DFT results

[vdW-DF3-opt1] tetragonal MgLaRhSi2 (100) in I-4m2, no. 119, film 10.3 angstroms in thickness (remark: doubtful: it includes the strain energy of another functional's geometry): surface energy γ = 1.58 J m⁻²
[HISS] orthorhombic Ba2TiS3Se (010) in Immm, no. 71, film 9.8 angstroms in thickness: EA = 3.56 eV
[PBEsol] monoclinic Co3Ni2AgAl15 in Cm, no. 8: formation energy = -0.18 eV per atom
[HSE06] Pt6ZnSb in P4/mmm: electronic DOS in a window of about ±0.4 eV centered on the Fermi energy = 0.392 states/eV per atom
[r2SCAN+rVV10] In2Ga3N5 in I-4m2, P substituting for N (site 2 of 3), 1 in 25: energy of substitution = 1.44 eV
[r2SCAN] orthorhombic BaSr2FeO5 in Immm, no. 71: unit-cell edge length a = 3.844 Å, lattice parameter b = 5.934 Å, c-axis length = 11.66 Å, ρ_calc = 5.599 g/cm^3, average nearest-neighbor distance = 2.177 Å, shortest interatomic distance d_min = 1.922 Å
[vdW-DF2] cubic Ni3CuAl4 in Im-3m, no. 229, neutral Al monovacancy (V_Al), vs. pure elements, 32 atoms/cell (remark: doubtful: it includes the strain energy of another functional's geometry): formation energy E_f = 1.01 eV
[rMS-RPBEl] Ba2CaYTe4 in P2/m, neutral Ca-on-Y antisite, 32-atom cell: electronic DOS in a window of about ±0.4 eV centered on the Fermi energy = 0.274 states/eV per atom
[r2SCAN] tetragonal LaYSbO4I in I4/mmm, no. 139: electron band mass = 0.43 m₀
[PET-OMat-S+D3(BJ) (machine-learned potential)] tetragonal Be2SnSiP4 in I-4, no. 82: V/N = 17.7 A^3/atom
[BLYP] monoclinic In2GaAlS6 in C2/c, no. 15: calculated bandgap energy = 1.31 eV
[r2SCANh] GeBi2Te4 in R-3m: calculated maximum gap around the Fermi energy = 1.128 eV, calculated HOMO-LUMO energy gap ΔEHL = 1.128 eV; vs experimental value: band gap = 0.18 eV
[PBEsol] monoclinic CdPb5S6 in C2/m, no. 12: formation energy = -0.55 eV per atom
[v2-sregTM] orthorhombic Ca2SnS4 in Ama2, no. 40, neutral interstitial S (S_i), cell size N_atoms = 28: calculated maximum gap around the Fermi energy = 2.378 eV, calculated HOMO-LUMO energy gap ΔEHL = 2.378 eV; vs experimental value: undoped Ca2SnS4 (orthorhombic): band gap = 2.32 eV
[PBEsol] trigonal In3PAs2 in P-3m1, no. 164, neutral interstitial As (As_i), vs. pure elements, 24 atoms/cell (remark: doubtful: a label or description may not fit the structure that was computed): formation energy E_f = 1.26 eV
[SevenNet-l3i5+D3(BJ) (machine-learned potential)] β-BiTaO4: formation energy = -2.28 eV per atom
[r2SCAN+D3(BJ)-ATM] trigonal InSbSe3 in P3m1, no. 156: calculated bandgap energy = 0.66 eV; vs experimental value: InSbSe3 (Pnma): band gap = 0.92 eV (optical measurement)
[PBEsol] monoclinic Cs3PSeS2 in Cm, no. 8: V/N = 34.1 A^3/atom
[PBEsol] monoclinic Rb3KZn2Sn2 in Pm, no. 6: V/N = 37.1 A^3/atom
[r2SCAN] monoclinic Pd2Au7CuSn6 in Pm, no. 6, Ag atom occupying an Au lattice site (Ag_Au) (site 5 of 7), 7.14% Ag substitution (remark: doubtful: the cells may differ in a second way, such as a distortion that only some of them made, so their differences needn't come from the stated change): electronic DOS in a window of about ±0.4 eV centered on the Fermi energy = 0.327 states/eV per atom
[LDA] hexagonal TaSe2 in P-6m2, no. 187, Ga atom occupying a Ta lattice site (Ga_Ta) (site 1 of 3), 25% Ga substitution: electronic DOS in a window of about ±0.4 eV centered on the Fermi energy = 0.660 states/eV per atom
[optB86b-vdW] rhombohedral Cd7Se6Te in R3m, no. 160, Bi atom occupying a Cd lattice site (Bi_Cd) (site 5 of 7), 1 out of 21 (remark: doubtful: it includes the strain energy of another functional's geometry): energy of substitution = 1.72 eV
[vdW-DF] orthorhombic ordered InP0.75Sb0.25 in Amm2, no. 38, Te atom occupying a Sb lattice site (Te_Sb), 1 out of 4: calculated HOMO-LUMO energy gap ΔEHL = 0.000 eV
[r2SCAN] monoclinic Y2Al3Si2 in C2/m, no. 12: V/N = 19.0 A^3/atom; vs experimental value: volume = 19.11 Å³/atom (293 K, diffraction)
[BEEF-vdW] Ca2CoWO6 in P21/c, neutral W vacancy, 40-atom cell, from the pure elements (remark: doubtful: it includes the strain energy of another functional's geometry): formation energy E_f = 7.61 eV
[PBEsol] tetragonal Ni2CuAl (100) in I4/mmm, no. 139, film 7.4 angstroms in thickness: workfunction = 4.76 eV
[r2SCAN] monoclinic Sc2In3GaN6 in C2/m, no. 12, neutral In on the Sc site (In_Sc), cell size N_atoms = 36 (remark: doubtful: the cells may differ in a second way, such as a distortion that only some of them made, so their differences needn't come from the stated change): calculated maximum gap around the Fermi energy = 0.987 eV, calculated HOMO-LUMO energy gap ΔEHL = 0.987 eV
[HSE06] orthorhombic ordered MgS0.5Se0.5 (010) in Pmmn, no. 59, film 10.6 angstroms in thickness: calculated bandgap energy = 2.97 eV
[N12-SX] rhombohedral K4CdBi2 (11-20) in R-3m, no. 166, film 15.2 angstroms in thickness: calculated direct gap Eg,dir = 0.658 eV
[WC] L12 ScAl3 in Pm-3m, neutral Al vacancy, 32-atom cell: electronic DOS in a window of about ±0.4 eV centered on the Fermi energy = 0.358 states/eV per atom
[SG4] monoclinic Bi5S7 in C2/m, no. 12, neutral Bi monovacancy (V_Bi) (site 1 of 3), cell size N_atoms = 36: electronic DOS in a window of about ±0.4 eV centered on the Fermi energy = 0.021 states/eV per atom
[r2SCAN+rVV10] trigonal Ti2SnPtS8 in P3m1, no. 156, neutral Pt on the Ti site (Pt_Ti) (site 1 of 2), vs. pure elements, 36 atoms/cell: formation energy E_f = 3.73 eV